Task: estimate the r²SCAN+rVV10 result for fcc La (space group Fm3̄m, #225).
Answer: cell volume per atom 35.9 Å^3/atom
Measurements on it find a volume of 37.13 Å³/atom (diffraction).

Task: estimate the DFT (r2SCAN) result for SrEuSi4 (space group I-4m2).
Answer: total magnetic moment per atom 1.15 μ_B/atom

Task: estimate the MACE-MPA-0 (machine-learned potential) result for Ta_Nb⁰ in NbTaHf₂C₄ (space group P2/m, #10) (32-atom cell, μi = μi(pure element)).
Answer: formation enthalpy -0.33 eV

Task: estimate the CHGNet 0.3.0+D3(BJ) (machine-learned potential) result for a ZnNaF₃(001) slab (space group Pnma, #62) (8.1 Å thick).
Answer: surface energy γ 0.63 J/m^2

Task: estimate the r²SCAN+rVV10 result for a sheet of MoSeTe (space group Cm) (2 layers).
Answer: calculated lowest direct band-gap energy E_dir 1.007 eV

Q: What does PBE+D3 give for V_S⁰ (site 2 of 3) in α-Al₂S₃ (calculated in a cell of 30 atoms)?
A: The calculated maximum gap around the Fermi energy is 2.282 eV and the calculated highest occupied to lowest unoccupied eigenvalue gap is 2.282 eV.
Experimentally, undoped Al2S3 (P61) has a band gap of 4.1 eV.

Task: estimate the DFT (r2SCAN) result for GaInP2 (space group C2/m).
Answer: average DOS within approximately ±0.4 eV of the Fermi level 0.435 states/eV per atom

Task: estimate the DFT (r2SCAN) result for SrCaTe2 (space group P4/mmm).
Answer: formation energy -1.96 eV per atom

Task: estimate the PBE0@PBE result for a Ge₂N₂O(010) slab (space group Cmc2₁, #36) (8.7 Å thick).
Answer: calculated bandgap energy 3.69 eV

Q: What does DFT (PBEsol) give for VGeO₄ (space group Cmmm, #65)?
A: The calculated bandgap energy is 0.00 eV.

Q: What does MACE-MPA-0 (machine-learned potential) give for Pb₂K₂Si₂O₇ (space group P3̄, #147) (remark: without LO-TO splitting)?
A: The maximum zone-center phonon frequency (no LO-TO splitting) is 949 1/cm.

Task: estimate the DFT-LDA result for a thin film exposing the (101̄0) face of VP (approximately 8 Å thick, with As on the outermost P sites).
Answer: calculated bandgap energy 0.00 eV

Task: estimate the DFT (PBEsol) result for a MoTa(100) slab (space group Cmmm, #65) (6.4 Å thick).
Answer: average nearest-neighbor distance 2.627 Å, height difference between the highest and lowest nuclei in the film 4.677 Å and shortest interatomic distance 2.609 Å

Q: What does PBE+rVV10L give for SrSbSe₃ (space group R3̄, #148) (remark: doubtful: it includes the strain energy of another functional's geometry)?
A: The formation energy is -0.77 eV per atom.

Q: What does DFT (PBEsol) give for a neutral Ga vacancy (site 3 of 4) in InGa4P5 (space group Cm) (30-atom cell) (remark: doubtful)?
A: The net spin magnetization integrated over the cell is 1.001 μB.

Task: estimate the DFT (PBEsol) result for ordered Zn₀.₅Cd₀.₅Se (space group R3m, #160).
Answer: a-axis lattice constant 4.132 Å, lattice constant c 20.45 Å, theoretical density 5.532 g/cm3, average nearest-neighbor distance 2.490 Å and shortest interatomic distance 2.433 Å